DFT results

Sn2GeC (P-4m2), +1% biaxial strain in the (001) plane
functional: PBE
volume: 22.8 Å³/atom

Pb2ZrTiO6 (P4mm), -3% uniaxial strain along [110]
functional: PET-MAD-S 1.6 (machine-learned potential)
volume: 13.6 Å³/atom

K3IBr2 (P-3m1)
functional: MACE-MPA-0 (machine-learned potential)
bulk modulus: 12 GPa

WMoO6 (Pmma)
functional: PET-OMat-S (machine-learned potential)
lowest optical phonon at the zone centre (negative if imaginary): -277.2 cm⁻¹

VFe2Al (Fm-3m)
functional: PBEsol
remark: without LO-TO splitting
highest zone-center phonon: 389 cm-1

MgZnO2 (Cm)
functional: PET-OMAD-S+D3(BJ) (machine-learned potential)
volume: 11.6 Å³/atom

NbSiC2 (P3m1)
functional: PBEsol
density of states within about 0.4 eV of the Fermi level: 0.257 states/eV per atom

SnGe5N8 (R-3m), -1.6% biaxial strain in the (11-20) plane
functional: r2SCAN
remark: doubtful
hole mass (harmonic mean over directions): 1.081 m_e

CuAl2-type CrSb2, spins alternating (001) planes
functional: LDA
magnetic moment: 0.00 μB/atom
measured: CrSb2 (I4/mcm): saturation moment per atom = 0.4 μB (saturation moment)

CdInAlO4 (R3m), +1.5% biaxial strain in the (0001) plane
functional: PBEsol
remark: doubtful
hole mass (harmonic mean over directions): 2.993 m_e

Sn2GeSi (R3m), +1.2% uniaxial strain along [11-20]
functional: PBE
density of states within about 0.2 eV of the Fermi level: 0.191 states/eV per atom
mean Fermi velocity: 4.920 10⁵ m/s
energy relative to the unstrained cell: 0.622 meV/atom
uniaxial stress, positive in tension: 0.637 GPa

Mn3TeO6 (R-3), -1.5% biaxial strain in the (11-20) plane
functional: r2SCAN
remark: not the ground state
magnetic moment: 1.50 μB/atom

Rh3Pb2S2 (R-3m)
functional: PBEsol
lattice constant a: 5.714 Å
lattice constant c: 13.79 Å
density: 10.06 g/cm³
mean distance to the nearest neighbour: 2.464 Å
measured: a = 5.73 Å (rhodoplumsite, rhombohedral, natural mineral), density = 10.01 g/cm³ (rhombohedral, directly measured)

FePd (R-3m), no spin
functional: r2SCAN
remark: doubtful: it includes the strain energy of another functional's geometry
energy relative to the ferromagnetic start: 1491 meV per Fe atom

CdSn5O6 (Cm), -1.5% uniaxial strain along [100]
functional: PBE+D3(BJ)
longest distance from O to its first shell of neighbours: 2.335 Å
mean transverse strain: 0.228 %

BaSrZr2O6 (Amm2), +3% biaxial strain in the (100) plane
functional: SCAN
computed band gap: 3.92 eV

NaLaAlTaO6 (F-43m), on the lattice of NaLaFeTaO6
functional: PBEsol
mean distance to the nearest neighbour: 2.052 Å
mean distance from the Al site to its 6 nearest neighbours: 1.876 Å

Nb2S5 (I4/mmm)
functional: PBE
lattice constant a: 6.492 Å
lattice constant c: 11.47 Å
density: 2.379 g/cm³
mean distance to the nearest neighbour: 2.333 Å

WSeTe (P-6m2)
functional: PBE+D3(BJ)
elastic constant C33: 70.85 GPa
elastic constant C44: 27.30 GPa

CsCuCl2 (Cmcm)
functional: PET-OMat-S (machine-learned potential)
formation energy: -1.32 eV/atom

MgCdHgSe3 (P3m1), +1.6% biaxial strain in the (11-20) plane
functional: r2SCAN
computed band gap: 0.54 eV

In2BrI (Cm), +2% biaxial strain in the (001) plane, other dimensions held
functional: LDA
electron effective mass: 0.19 m_e

SnGe2O6 (C222), on the lattice of SnSi2O6
functional: PBE
computed band gap: 2.83 eV

Tl2Ga2S3Se (Pm)
functional: PET-MAD-S 1.6 (machine-learned potential)
volume: 24.2 Å³/atom

Si3GeO8 (Cmmm)
functional: MACE-MPA-0+D3(BJ) (machine-learned potential)
formation energy: -2.64 eV/atom

hcp Cd (P63/mmc)
functional: PBEsol
lattice constant a: 2.969 Å
lattice constant c: 5.474 Å
density: 8.932 g/cm³
mean distance to the nearest neighbour: 2.969 Å
shortest distance from Cd to its first shell of neighbours: 2.969 Å
longest distance from Cd to its first shell of neighbours: 3.230 Å
measured: a = 2.98 Å, density = 8.65 g/cm³ (hexagonal, 298 K)

HgMn3Te4 (P-3m1)
functional: r2SCAN+rVV10
magnetic moment: 1.53 μB/atom

VCo2Al (Fm-3m)
functional: r2SCAN
volume: 11.8 Å³/atom

wurtzite ZnTe (P63mc)
functional: optB88-vdW
shear modulus (Hill average): 21.37 GPa
Young's modulus (Hill average): 55.17 GPa
elastic constant C11: 74.73 GPa
elastic constant C12: 32.11 GPa
elastic constant C13: 23.51 GPa
measured: ZnTe (F-43m): shear modulus = 23.5 GPa, Young's modulus = 61.1 GPa

NaBiZr2O6 (Fm-3m)
functional: AM05
computed band gap: 0.82 eV

orthorhombic BaCl2
functional: HSE06@PBE
computed smallest direct gap: 6.335 eV

Mg2HfGeO6 (R3), at 4 GPa
functional: PET-OMAD-S (machine-learned potential)
volume: 10.2 Å³/atom